{"formula": "WAs2", "sg": "C2/m, #12", "case": "zinc-for-tungsten substitution, site fraction 1/12", "xc": "r2SCAN meta-GGA", "lattice constant a [Å]": 9.146, "lattice constant b [Å]": 3.373, "lattice constant c [Å]": 7.688, "mean distance from the doped site to its 11 nearest neighbours [Å]": 2.867, "change in volume per atom [%]": 0.927}
{"formula": "In5NP2Sb2", "sg": "Cm, #8", "xc": "DFT (PBEsol)", "lattice constant a [Å]": 7.250, "lattice constant b [Å]": 4.194, "lattice constant c [Å]": 17.68, "density [g/cm³]": 5.572, "mean distance to the nearest neighbour [Å]": 2.504, "mean distance from P to its 4 nearest neighbours [Å]": 2.556}
{"formula": "Na3ScBr6", "sg": "P-31c, #163", "xc": "DFT (PBEsol)", "lattice constant a [Å]": 7.270, "lattice constant c [Å]": 12.96, "density [g/cm³]": 3.323, "mean distance to the nearest neighbour [Å]": 2.727, "shortest distance between two atoms [Å]": 2.642, "observed": "a = 7.251, c = 13.081 Å (diffraction)"}
{"formula": "Li3HTeO4", "sg": "P21/m, #11", "case": "copper-for-lithium substitution (site 1 of 2), site fraction 1/12", "xc": "r2SCAN+D3(BJ)", "lattice constant a [Å]": 5.414, "lattice constant b [Å]": 6.302, "lattice constant c [Å]": 6.486, "mean distance from the doped site to its 4 nearest neighbours [Å]": 2.103, "change in volume per atom [%]": 0.182}
{"formula": "ScCu4Sn", "sg": "F-43m, #216", "case": "lithium-for-copper substitution, site fraction 1/16", "xc": "r2SCAN meta-GGA", "lattice constant a [Å]": 7.063, "mean distance from the doped site to its 6 nearest neighbours [Å]": 2.494, "change in volume per atom [%]": 0.531}
{"formula": "K2CaHfSe4", "sg": "P2/m, #10", "case": "strontium-for-potassium substitution (site 2 of 2), site fraction 1/8", "xc": "r2SCAN meta-GGA", "lattice constant a [Å]": 7.249, "lattice constant b [Å]": 4.075, "lattice constant c [Å]": 7.788, "mean distance from the doped site to its 6 nearest neighbours [Å]": 3.103, "change in volume per atom [%]": -1.086}
{"formula": "Ni2Mo3O8", "sg": "P63mc, #186", "xc": "DFT (PBEsol)", "lattice constant a [Å]": 5.703, "lattice constant c [Å]": 9.805, "observed": "a = 5.757, c = 9.88 Å (300 K, powder diffraction)"}
{"formula": "CrIr3", "sg": "Pm-3m", "case": "Si substituting for Cr, 1 in 8", "xc": "r2SCAN meta-GGA", "lattice constant a [Å]": 3.804, "mean distance from the doped site to its 12 nearest neighbours [Å]": 2.705, "change in volume per atom [%]": -0.129}
{"formula": "TaWMo14", "sg": "P4/mmm, #123", "xc": "r2SCAN meta-GGA", "lattice constant a [Å]": 6.320, "lattice constant c [Å]": 6.320}
{"formula": "ordered HfS1.5Se0.5", "sg": "P3m1, #156", "case": "arsenic-for-sulfur substitution (site 1 of 6), 16.7% As substitution", "xc": "r2SCAN+D3(BJ)", "lattice constant a [Å]": 3.632, "lattice constant c [Å]": 24.28, "mean distance from the doped site to its 3 nearest neighbours [Å]": 2.787, "change in volume per atom [%]": 0.245}
{"formula": "GaAlAsSb", "sg": "Pmm2", "xc": "r2SCAN meta-GGA", "lattice constant a [Å]": 3.796, "lattice constant b [Å]": 5.341, "lattice constant c [Å]": 12.87}
{"formula": "La6RhCo", "sg": "R-3, #148", "case": "ruthenium-for-rhodium substitution, site fraction 1/4", "xc": "r2SCAN meta-GGA", "lattice constant a [Å]": 6.862, "lattice constant c [Å]": 19.91, "mean distance from the doped site to its 6 nearest neighbours [Å]": 2.825, "change in volume per atom [%]": -0.189}
{"formula": "zeta′-Au5Sn", "case": "gallium-for-gold substitution (next to 9 Au and 3 Sn), site fraction 1/20", "xc": "r2SCAN meta-GGA", "remark": "doubtful: the k-mesh, or the interpolation on it, may be too coarse", "lattice constant a [Å]": 5.177, "lattice constant c [Å]": 14.26}
{"formula": "VCrIr6", "sg": "P-6m2", "xc": "r2SCAN meta-GGA", "lattice constant a [Å]": 5.410, "lattice constant c [Å]": 4.302}
{"formula": "Pd3Ni", "sg": "I4/mmm, #139", "case": "iron-for-nickel substitution, site fraction 1/8", "xc": "DFT (PBEsol)", "lattice constant a [Å]": 3.794, "lattice constant c [Å]": 7.613, "mean distance from the doped site to its 12 nearest neighbours [Å]": 2.683, "change in volume per atom [%]": 0.271}
{"formula": "Sr2IrGaO6", "sg": "C2/m, #12", "xc": "r2SCAN meta-GGA", "lattice constant a [Å]": 9.593, "lattice constant b [Å]": 5.523, "lattice constant c [Å]": 5.593, "density [g/cm³]": 7.349, "mean distance to the nearest neighbour [Å]": 2.081, "β of the conventional cell [°]": 125.6}
{"formula": "Ag5Cu3", "sg": "Pmm2, #25", "xc": "r2SCAN meta-GGA", "lattice constant a [Å]": 2.867, "lattice constant b [Å]": 5.789, "lattice constant c [Å]": 7.316, "density [g/cm³]": 9.984, "mean distance to the nearest neighbour [Å]": 2.632, "mean distance from Cu to its 11 nearest neighbours [Å]": 2.677}
{"formula": "Y2CoPdC", "sg": "P4/mmm, #123", "case": "cadmium-for-palladium substitution, site fraction 1/6", "xc": "r2SCAN meta-GGA", "lattice constant a [Å]": 4.981, "lattice constant c [Å]": 3.583, "mean distance from the doped site to its 8 nearest neighbours [Å]": 3.139, "change in volume per atom [%]": 0.993}
{"formula": "CsCeCuS3", "sg": "Cmcm, #63", "case": "thorium-for-cerium substitution, site fraction 1/6", "xc": "DFT (PBEsol)", "lattice constant a [Å]": 4.009, "lattice constant b [Å]": 15.08, "lattice constant c [Å]": 10.35, "mean distance from the doped site to its 6 nearest neighbours [Å]": 2.753, "change in volume per atom [%]": 0.668}
{"formula": "Y2Sc3InN6", "sg": "Pmmm", "case": "Ge substituting for In, 1 in 4", "xc": "r2SCAN meta-GGA", "lattice constant a [Å]": 3.299, "lattice constant b [Å]": 4.639, "lattice constant c [Å]": 9.980, "mean distance from the doped site to its 6 nearest neighbours [Å]": 2.299, "change in volume per atom [%]": -0.035}
{"formula": "CdHg4Zn3Te8", "sg": "Cmm2", "case": "Ga substituting for Zn (site 2 of 2), 1 in 6", "xc": "r2SCAN meta-GGA", "lattice constant a [Å]": 9.077, "lattice constant b [Å]": 9.171, "lattice constant c [Å]": 12.74, "mean distance from the doped site to its 4 nearest neighbours [Å]": 2.766, "change in volume per atom [%]": 1.174}
{"formula": "YRh4B4", "sg": "P42/nmc, #137", "case": "gallium-for-boron substitution, site fraction 1/16", "xc": "r2SCAN meta-GGA", "lattice constant a [Å]": 5.357, "lattice constant c [Å]": 7.466, "mean distance from the doped site to its nearest neighbour [Å]": 2.129, "change in volume per atom [%]": 2.468}
{"formula": "CdZn5S4Te2", "sg": "P3m1, #156", "case": "phosphorus-for-sulfur substitution (site 4 of 4), site fraction 1/16", "xc": "r2SCAN meta-GGA", "lattice constant a [Å]": 4.028, "lattice constant c [Å]": 20.02, "mean distance from the doped site to its 4 nearest neighbours [Å]": 2.412, "change in volume per atom [%]": -0.008}
{"formula": "HfPdGe", "sg": "P63mc", "case": "In substituting for Ge, 1 in 12", "xc": "r2SCAN meta-GGA", "lattice constant a [Å]": 4.280, "lattice constant c [Å]": 6.670, "mean distance from the doped site to its 10 nearest neighbours [Å]": 2.877, "change in volume per atom [%]": 1.143}
{"formula": "ordered Zr0.25Ti0.75N", "sg": "I4/mmm, #139", "xc": "r2SCAN meta-GGA", "lattice constant a [Å]": 4.349, "lattice constant c [Å]": 8.644, "density [g/cm³]": 5.908, "mean distance to the nearest neighbour [Å]": 2.142, "shortest distance between two atoms [Å]": 2.106}
{"formula": "Al6Ge5", "sg": "R-3c, #167", "xc": "r2SCAN meta-GGA", "lattice constant a [Å]": 11.46, "lattice constant c [Å]": 11.66}
{"formula": "Sr2MnO3F", "sg": "P4/nmm, #129", "xc": "r2SCAN meta-GGA", "remark": "not the ground state", "lattice constant a [Å]": 3.794, "lattice constant c [Å]": 13.43}
{"formula": "ZrIrCoZn", "sg": "F-43m, #216", "xc": "r2SCAN meta-GGA", "lattice constant a [Å]": 6.173, "density [g/cm³]": 11.52, "mean distance to the nearest neighbour [Å]": 2.673, "shortest distance between two atoms [Å]": 2.673}
{"formula": "titanite-type CaGe2O5", "sg": "C2/c, #15", "case": "vanadium-for-germanium substitution (6-fold site), site fraction 1/8", "xc": "HSE06 hybrid DFT", "lattice constant a [Å]": 6.593, "lattice constant b [Å]": 8.795, "lattice constant c [Å]": 6.936, "mean distance from the doped site to its 6 nearest neighbours [Å]": 1.932, "change in volume per atom [%]": 0.678}
{"formula": "K2HZnSbS4", "sg": "P-1, #2", "case": "barium-for-potassium substitution (9-fold site), site fraction 1/8", "xc": "r2SCAN meta-GGA", "lattice constant a [Å]": 7.091, "lattice constant b [Å]": 7.320, "lattice constant c [Å]": 8.704, "mean distance from the doped site to its 9 nearest neighbours [Å]": 3.352, "change in volume per atom [%]": -1.064}
{"formula": "SnGe2Si5", "sg": "P1", "xc": "r2SCAN meta-GGA", "lattice constant a [Å]": 10.54, "lattice constant b [Å]": 10.55, "lattice constant c [Å]": 11.27}
{"formula": "C54-TiSi2", "case": "ruthenium-for-silicon substitution, site fraction 1/24", "xc": "r2SCAN meta-GGA", "lattice constant a [Å]": 4.795, "lattice constant b [Å]": 8.206, "lattice constant c [Å]": 8.564, "mean distance from the doped site to its 10 nearest neighbours [Å]": 2.655, "change in volume per atom [%]": 0.573}